Within DFT-PBEsol, MoHfO₅ (Pm, No. 6) (remark: doubtful: it includes the strain energy of another functional's geometry) is found to have a heat of formation of -2.50 eV/atom.
As measured, unstrained MoFeCa2O6 (P21/c) has a volume of 11.52 Å³/atom (diffraction). Within PET-MAD-S 1.6 (machine-learned potential), double perovskite MoFeCa₂O₆ (-3% biaxial strain in the (010) plane) is found to have a cell volume per atom of 10.5 A^3/atom.
Th3Al2 (P4/mbm) (+3% biaxial strain in the (001) plane) was studied in PET-MAD-S 1.6 (machine-learned potential) (remark: without LO-TO splitting), where its highest-frequency Γ mode without LO–TO splitting equals 299 cm-1.
KCsBr₂ (P3̄m1, No. 164) (-0.75% biaxial strain in the (0001) plane) was studied in PET-OMat-S (machine-learned potential), where its lowest Γ-point phonon frequency excluding acoustic modes (imaginary reported as negative) equals 48.73 cm-1.
Cd₄S₃Te (P3m1, No. 156) (-3.6% biaxial strain in the (0001) plane) was studied in DFT-PBEsol, where its cell volume per atom equals 25.9 A^3/atom.
FeB2N3 (R32) (no spin) was studied in DFT-PBEsol, where its cell volume per atom equals 8.8 A^3/atom.
Within MS2, Sn₂ZnNi (P3̄m1, No. 164) (remark: doubtful: it includes the strain energy of another functional's geometry) is found to have a heat of formation of -0.21 eV/atom.
Within PBE+U, Cr₂Ge₂O₇ (C2/m, No. 12) is found to have a lattice parameter along the a axis of 6.196 Å, a b-axis length of 8.731 Å, a c of 4.944 Å and an angle β between the conventional lattice vectors a and c of 100.6 °.
hcp Ru (P63/mmc) was studied in DFT-PBE, where its density of states within about 0.2 eV of the Fermi energy equals 0.777 states/eV per atom and its Fermi velocity averaged over the Fermi surface equals 7.062 10⁵ m/s.
CuCo₃ (Cmmm, No. 65) was studied in DFT (LDA) (remark: doubtful), where its Fermi velocity averaged over the Fermi surface equals 2.618 10⁵ m/s.
Experimentally, ZnS (sphalerite, F-43m) has a formation enthalpy of -201 kJ/mol (298 K). zinc monosulfide (ZnS) (P3m1, No. 156) was studied in PET-OMat-S (machine-learned potential), where its heat of formation equals -0.82 eV/atom.
Within r2SCAN+D3(BJ), 1T-HfS2 (P-3m1) is found to have a cell volume per atom of 22.2 A^3/atom.
Within PET-MAD-S 1.6 (machine-learned potential), Zr₄CAs₄ (I4/mmm, No. 139) (+4.5% biaxial strain in the (001) plane) is found to have a cell volume per atom of 27.4 A^3/atom.
A free-standing 2D crystal of ReWSe₄ was studied in DFT-PBE, where its density of states within about 0.2 eV of the Fermi energy equals 0.425 states/eV per atom.
Within DFT-PBEsol, Sn7Ge3C2 (P3m1) is found to have a computed VBM–CBM gap of 0.00 eV.
Within MS2, a free-standing 2D crystal of MoSSe (remark: doubtful) is found to have a VBM depth below vacuum of 6.16 eV.
Within PBE+U, Fe₂K₁₄O₉ (P1, No. 1) is found to have a heat of formation of -1.31 eV/atom.
Within DFT-PBEsol, Al₂AsSb (P3m1, No. 156) (-2% biaxial strain in the (0001) plane) is found to have a lowest Γ-point phonon frequency excluding acoustic modes (imaginary reported as negative) of 50.83 cm-1.
Sr2ZrTiO6 (P4/mmm) (at 15 GPa) was studied in PET-OMat-S (machine-learned potential) (remark: without LO-TO splitting), where its highest-frequency Γ mode without LO–TO splitting equals 897 cm-1.
HfMo2TiO8 (P2/m) (+0.5% uniaxial strain along [001]) was studied in DFT-r2SCAN, where its magnetic moment per atom equals 0.33 μ_B/atom.
Within DFT-PBEsol, titanium orthosilicate (TiSiO₄) (Cmmm, No. 65) is found to have a harmonic mean of the directional hole effective masses of 1.733 m_0.
zinc-blende SiGe (-1.6% biaxial strain in the (110) plane) was studied in GFN1-xTB (tight binding), where its ΔE vs. the undeformed cell equals 5.681 meV atom⁻¹ and its mean in-plane stress σ∥ (positive = tensile) equals -2.449 GPa.
Within DFT-PBE, NiCo₇Fe₈ (P4/mmm, No. 123) (+2% biaxial strain in the (001) plane) is found to have a magnetic moment per atom of 2.19 μ_B/atom.
Al₂GaYN₄ (P3m1, No. 156) was studied in DFT-PBE, where its computed lowest direct band-gap energy E_dir equals 2.410 eV.
Co₃Fe₄ (R3̄m, No. 166) was studied in MACE-MPA-0 (machine-learned potential), where its heat of formation equals 0.08 eV/atom.
In the lab, ZnTe (zinc blende, F-43m) shows a highest zone-centre phonon of 177 cm⁻¹ (single crystal, 300 K, off-resonance Raman). zinc telluride (ZnTe) (P6₄22, No. 181) was studied in DFT-r2SCAN (remark: without LO-TO splitting), where its highest-frequency Γ mode without LO–TO splitting equals 190 cm-1.
RuTaN₂ (P6₃/mmc, No. 194) was studied in DFT-PBEsol, where its density of states within about 0.2 eV of the Fermi energy equals 0.728 states/eV per atom.
A sheet of CdSn3O4 (-2% uniaxial strain in its plane, at right angles to a shortest lattice vector) was studied in DFT-PBEsol (remark: doubtful), where its harmonic mean of the directional hole effective masses equals 3.556 m_0.
Within PBE+D3(BJ), HfTaTe₄ (P2/m, No. 10) is found to have a heat of formation of -0.55 eV/atom.
In experiments on MgZnO2 (alloy, P63mc), the band gap is 4.5 eV (film). Within DFT-PBE, MgZnO2 (R-3m) (-0.75% biaxial strain in the (0001) plane) is found to have a computed lowest direct band-gap energy E_dir of 2.804 eV.
Ni₈PtMn₃ (C2/m, No. 12) was studied in DFT-r2SCAN (remark: doubtful: it includes the strain energy of another functional's geometry), where its heat of formation equals -0.24 eV/atom.
Sn2Ge2SSe3 (Pm) (at 3 GPa) was studied in rev-vdW-DF2, where its lattice parameter along the a axis equals 4.300 Å, its b-axis length equals 3.933 Å, its c equals 10.88 Å, its D_calc equals 5.883 g cm⁻³, its average nearest-neighbor distance equals 2.625 Å and its shortest Se nearest-neighbour distance equals 2.578 Å.